Within GW (G0W0 from PBE), wurtzite gallium phosphide ((0001) biaxial strain, ε = -1%) is found to have a calculated smallest direct gap of 2.202 eV. When GaP (P63mc) is measured, the band gap is 2.19 eV (nanostructure, film, 10 K, photoluminescence excitation).
Within SevenNet-0 (machine-learned potential), α-quartz GeO2 [P3221] is found to have an elastic constant C44 of 32.28 GPa, a Poisson's ratio (Hill average) of 0.204, a longitudinal speed of sound in a polycrystal of 4.140 km/s, a transverse speed of sound in a polycrystal of 2.524 km/s and an elastic Debye temperature of 341.8 K. In experiments on it, the C44 is 38.6 GPa (single crystal, Brillouin scattering), the longitudinal speed of sound is 4.1 km/s (α-quartz, polycrystal) and the transverse speed of sound is 2.55 km/s (α-quartz, polycrystal). In experiments on GeO2 (amorphous), the Poisson's ratio is 0.21. In experiments on GeO2 (tetragonal, P42/mnm), the Debye temperature is 870 K.
Within PBE, Li2AuAgCd4 [R3m] is found to have a formation energy of -0.23 eV/atom.
Within GFN1-xTB (tight binding), ordered Ge₀.₁₂₅Si₀.₈₇₅ [P4̄3m] (-2.25% biaxial strain parallel to (001), zero out-of-plane strain) is found to have an energy relative to the unstrained cell of 14.20 meV/atom and a mean in-plane stress, positive in tension of -4.819 GPa.
Fe2Co2PdNi3 [Pmm2] (+3% biaxial strain in the (001) plane) was studied in MACE-MPA-0 (machine-learned potential), where its energy relative to the unstrained cell equals 13.37 meV/atom and its mean in-plane stress, positive in tension equals 5.292 GPa.
Pb₃ZrTi₂O₉ [Pmm2] ((001) biaxial strain, ε = -1%) was studied in r2SCAN, where its volume equals 13.6 Å³/atom.
Co₂Ni₃Si₁₀ [Immm] ((001) biaxial strain, ε = -2%) was studied in r2SCAN, where its density of states within about 0.4 eV of the Fermi level equals 0.144 states/eV per atom.
MgIr₂Al [Fm3̄m] (keeping the MgIr₂Si lattice) was studied in PET-OMat-S (machine-learned potential), where its lowest optical phonon at the zone centre (negative if imaginary) equals 153.5 cm⁻¹.
Within SevenNet-l3i5+D3(BJ) (machine-learned potential), ScGa₂AlO₆ [R3] is found to have an elastic constant C44 of 84.47 GPa, a Poisson's ratio (Hill average) of 0.305, a longitudinal speed of sound in a polycrystal of 7.885 km/s, a transverse speed of sound in a polycrystal of 4.175 km/s and an elastic Debye temperature of 646.2 K.
A sheet of PbSiSe2Te was studied in rVV10, where its calculated band gap equals 0.00 eV.
calcium zirconate [P3m1] ((0001) biaxial strain, ε = -1%) was studied in rigid-ion Morse (force field), where its lowest optical phonon at the zone centre (negative if imaginary) equals 175.0 cm⁻¹.
Ba3ZrTi2O9 [P4mm] was studied in PW91, where its calculated band gap equals 1.83 eV.